{"formula": "Ga4PtIrSr2", "sg": "#6", "xc": "DFT-PBEsol", "atomic volume [Å3/atom]": 21}
{"formula": "Cd4SiGeSe8", "sg": "Amm2", "xc": "DFT (r2SCAN)", "atomic volume [Å3/atom]": 28}
{"formula": "CoBa2B2O6", "sg": "#12", "xc": "DFT-PBEsol", "remark": "not the ground state", "atomic volume [Å3/atom]": 12}
{"formula": "AlCoFe4", "sg": "#123", "xc": "EAM (force field)", "remark": "doubtful: it relaxed to a cell whose proportions differ from the given one's by over 8%", "atomic volume [Å3/atom]": 12}
{"formula": "Zr4PtAg", "sg": "P4/mmm", "xc": "PET-MAD-S 1.6 (machine-learned potential)", "atomic volume [Å3/atom]": 21}
{"formula": "Mn2La3N5", "sg": "#71", "xc": "PET-OMat-S (machine-learned potential)", "remark": "not the ground state", "atomic volume [Å3/atom]": 14}
{"formula": "TiZnLa2O6", "sg": "#14", "xc": "r²SCAN+rVV10", "atomic volume [Å3/atom]": 12, "measured": "volume 12.33 Å³/atom (diffraction)"}
{"formula": "SnGe4Si", "sg": "Cm", "xc": "DFT-PBEsol", "atomic volume [Å3/atom]": 24}
{"formula": "MgLa4Ba", "sg": "#123", "xc": "SevenNet-l3i5 (machine-learned potential)", "atomic volume [Å3/atom]": 38}
{"formula": "TlTbSe2", "sg": "#166", "xc": "DFT (r2SCAN)", "atomic volume [Å3/atom]": 29}
{"formula": "PdSc2Si2", "sg": "#127", "xc": "DFT (r2SCAN)", "atomic volume [Å3/atom]": 17}
{"formula": "Ir2Zr2SiGe", "sg": "#31", "xc": "rev-vdW-DF2", "atomic volume [Å3/atom]": 16}
{"formula": "TaPO5", "sg": "#129", "xc": "vdW-DF3-opt2", "atomic volume [Å3/atom]": 12, "measured": "TaPO5 (P21/c): volume 14.08 Å³/atom (diffraction)"}
{"formula": "PbSnZnRh4Fe", "sg": "#119", "xc": "DFT-PBEsol", "atomic volume [Å3/atom]": 15}
{"formula": "RuCaO3", "sg": "#167", "xc": "DFT (r2SCAN)", "remark": "doubtful", "atomic volume [Å3/atom]": 11, "measured": "RuCaO3 (Pnma): volume 11.29 Å³/atom (diffraction)"}
{"formula": "SnCd2Br6", "sg": "#12", "xc": "HSE06+D3", "atomic volume [Å3/atom]": 32}
{"formula": "In2ZnAg4", "sg": "#12", "xc": "PET-OMat-S (machine-learned potential)", "atomic volume [Å3/atom]": 20}
{"formula": "RhSbS", "sg": "P213", "xc": "MACE-MPA-0 (machine-learned potential)", "atomic volume [Å3/atom]": 19}
{"formula": "BeMgSe2", "sg": "#122", "xc": "SevenNet-l3i5+D3(BJ) (machine-learned potential)", "atomic volume [Å3/atom]": 21}
{"formula": "Mo2Ti", "sg": "#139", "xc": "DFT-PBEsol", "atomic volume [Å3/atom]": 15}
{"formula": "KB2BiO6", "sg": "P-1", "xc": "SevenNet-0 (machine-learned potential)", "atomic volume [Å3/atom]": 14}
{"formula": "KNa3OBr2", "sg": "Immm", "xc": "MACE-MPA-0 (machine-learned potential)", "atomic volume [Å3/atom]": 26}
{"formula": "GaAlBaO4", "sg": "#173", "xc": "hybrid DFT (HSE06)", "atomic volume [Å3/atom]": 15}
{"formula": "V5Te4", "sg": "#87", "xc": "MACE-MPA-0 (machine-learned potential)", "atomic volume [Å3/atom]": 21}